DFT results

Within DFT (LDA), full-Heusler Ga₂IrLi is found to have an atomic volume of 13 Å³ per atom. When it is measured, the volume is 13.53 Å³/atom (diffraction).